When monoclinic Ti5C2N3 [C2/m, no. 12] is calculated with DFT (PBEsol), the mean atomic volume is 9.5 A^3/atom.
When MgZnO2 [R-3m] is calculated with rigid-ion Morse (force field), the mean atomic volume is 9.3 A^3/atom.
Measurements on InN (P63mc) find a volume of 15.39 Å³/atom (diffraction). When zinc-blende indium(III) nitride is calculated with BLYP, the mean atomic volume is 17.1 A^3/atom.
When monoclinic ZrTa2Ga9 [C2/m, no. 12] is calculated with DFT (PBEsol), the mean atomic volume is 16.0 A^3/atom.
When cubic CsRbTl2Cl6 [F-43m, no. 216] is calculated with DFT (r2SCAN), the mean atomic volume is 34.5 A^3/atom.
Experimentally, NiSe (P63/mmc) has a volume of 15.55 Å³/atom (diffraction). We ran DFT (r2SCAN) on hexagonal nickel(II) selenide and found that its mean atomic volume is 15.2 A^3/atom.
We ran DFT (PBEsol) on cubic In4AsN3 [P-43m, no. 215] and found that its mean atomic volume is 18.2 A^3/atom.
When monoclinic TiSi2O6 [C2, no. 5] is calculated with MACE-MPA-0 (machine-learned potential), the mean atomic volume is 15.2 A^3/atom.